First-principles data

With r2SCAN, we obtain for Bi2Al4O9 (Pbam, #55) a calculated VBM–CBM gap of 3.31 eV.

With r2SCAN, we obtain for Ti3CuO (Cmcm) a bulk modulus of 172 GPa.

Calculations on Zn2GaO2N (Cmc2_1, #36) with HSE06 yield a formation energy of -1.20 eV per atom.

With r2SCAN+U, from the elastic constants, we obtain for Cr2O(PO4) (Pnma, #62) a longitudinal sound velocity v_l (polycrystalline average) of 8.00 km/s, a v_t (polycrystal) of 4.37 km/s and an elastic Debye temperature of 649 K.

Calculations on In6WO12 (R-3, #148) (compare: mixture) with LDA yield a LDA equilibrium volume of 11.97 Å³/atom and an E_f (LDA) of -1.996 eV per atom. Measurements on In6WO12 (R-3) find a volume of 12.19 Å³/atom (diffraction).

With r2SCAN+rVV10, we obtain for indium(III) selenide (In2Se3) (Cc, #9) a density of 5.33 g/cm^3, a decomposition energy (negative if stable) of 9 meV atom⁻¹ and an energy of cohesion of 3.34 eV per atom. Experimentally, In2Se3 (P63/mmc) has a density of 5.67 g/cm³. Experimentally, In2Se3 (phase not stated) has a cohesive energy of 3.05 eV per atom (heats of formation).

Calculations on Hf2NbMn8Al (P3m1, #156) with r2SCAN+DMFT at 600 K with a fixed double counting yield a daylight transmittance of a 10 nm film of the metal from dynamical mean-field theory of 16 %, a paramagnetic gap from the DMFT optics calculation of 0.0 eV, a DMFT optical spectral weight below 0.5 eV relative to band theory of 87 %, a DMFT-calculated linear absorption coefficient for 5000 nm light of 28.2 per μm, a DMFT reflectance at 5000 nm of 84 % and a flat-surface solar absorptivity calculated by DMFT of 35.2 %.

With r2SCAN, from the optical spectrum, we obtain for NiAs-type CrSb (P63/mmc) a ħω_p (Drude) of 2.99 eV.

With r2SCAN+U, we obtain for Ca2Cu(AsO4)2 (C2/m, #12) a volume of 13.9 Å³/atom.

Calculations on HfTa2N (P4/nmm, #129) with r2SCAN yield a volume of 15.1 Å³/atom.

Calculations on InGa2N3 (Cmc21) with perturbation theory (r2SCAN) yield an AMSET input high-frequency relative permittivity of 6.1.

Calculations on Hf2AlN MAX phase with r2SCAN yield a Λ_50 at 300 K (phonon BTE, r2SCAN) of 77.2 nm and a r2SCAN BTE 4ph share of heat-carrying phonon scattering at T = 300 K of 7.0 %.